First-principles data

Gd2S3-type Sc$_2$O$_3$
functional: r2SCAN meta-GGA
shear modulus μ: 82 GPa
modulus of elasticity: 213 GPa
measured: Sc2O3 (Ia-3): shear modulus 90.5 GPa (on a polycrystal), Young's modulus 221 GPa

Ag3O [P-31m]
functional: r2SCAN meta-GGA
phonon-limited resistivity at 300 K along the most conductive direction (r2SCAN): 42.55 μΩ·cm

hexagonal Sc$_3$Tc [P6$_3$/mmc, no. 194], (11$\bar{2}$1) slab
functional: r2SCAN+rVV10
vacuum work function: 3.2 eV

orthorhombic SmIrSb [Pnma, no. 62], (201) slab
functional: r2SCAN meta-GGA
vacuum work function: 3.4 eV

monoclinic BiCrO$_4$F [P2$_1$/c, no. 14], temperature: 300
functional: r2SCAN+U
phonon thermal conductivity in the c direction at 300 K from the BTE with r2SCAN+U force constants: 1.11 W m⁻¹ K⁻¹

tetragonal CuGa$_2$AsSe$_2$ [I$\bar{4}$m2, no. 119], temperature: 300, grain: 1
functional: Boltzmann equation in the hybrid HSE06
average κ$_L$ at 300 K (HSE06, BTE): 8.51 W m⁻¹ K⁻¹
lowest directional lattice thermal conductivity at 300 K from the Boltzmann transport equation with HSE06: 6.15 W m⁻¹ K⁻¹
HSE06 Boltzmann-transport lattice thermal conductivity anisotropy (highest/lowest direction) at 300 K: 1.58
mean relative phonon linewidth at 300 K (BTE, HSE06): 1.50 %
κ$_C$/(κ$_P$ + κ$_C$) at 300 K (phonon BTE, HSE06): 1.00 %
κ$_l$,avg (grain size 1 nm, 300 K, BTE/HSE06): 0.420 W m⁻¹ K⁻¹

cubic Mg$_2$GeO$_4$ [Fd$\bar{3}$m, no. 227], temperature: 300, grain: 50, mass of: Ge, mass: 28.1
functional: Boltzmann equation in r2SCAN, with Ge's mass set to 28.1
direction-averaged κ$_L$ (50 nm grains, 300 K, r²SCAN phonon BTE, one element's mass changed): 17.47 W m⁻¹ K⁻¹

rhombohedral HgZnS$_2$ [R3m, no. 160], temperature: 300
functional: Boltzmann equation in the hybrid HSE06+D3
average κ$_L$ at 300 K (HSE06, BTE): 2.91 W m⁻¹ K⁻¹
lowest directional lattice thermal conductivity at 300 K from the Boltzmann transport equation with HSE06: 2.03 W m⁻¹ K⁻¹
HSE06 Boltzmann-transport lattice thermal conductivity anisotropy (highest/lowest direction) at 300 K: 1.65
mean relative phonon linewidth at 300 K (BTE, HSE06): 3.05 %
κ$_C$/(κ$_P$ + κ$_C$) at 300 K (phonon BTE, HSE06): 3.23 %

rosiaite-type SrSb$_2$O$_6$
functional: r2SCAN meta-GGA
calculated density: 5.42 g/cm³
decomposition energy ΔE$_d$ (compound minus competing phases): -104 meV atom⁻¹
cohesive energy per atom: 4.74 eV atom⁻¹

triclinic As$_{16}$S$_{17}$ [P1, no. 1], (111) slab
functional: r2SCAN+rVV10
surface energy γ: 0.2 J/m²

pseudobrookite-type Al$_2$TiO$_5$
functional: Boltzmann equation in the hybrid HSE06
κ$_C$/(κ$_P$ + κ$_C$) at 300 K (phonon BTE, HSE06): 7.72 %
lowest directional lattice thermal conductivity at 300 K from the Boltzmann transport equation with HSE06: 10.35 W m⁻¹ K⁻¹
mean phonon Γ/ω (HSE06, 300 K): 2.8 %
average lattice thermal conductivity at 300 K (HSE06): 11.43 W m⁻¹ K⁻¹
measured: thermal conductivity 2 W/(m K)

Lu3CuO6 [P-1]
functional: HSE06 hybrid DFT
remark: without LO-TO splitting
highest-frequency Γ mode without LO–TO splitting: 656 cm^-1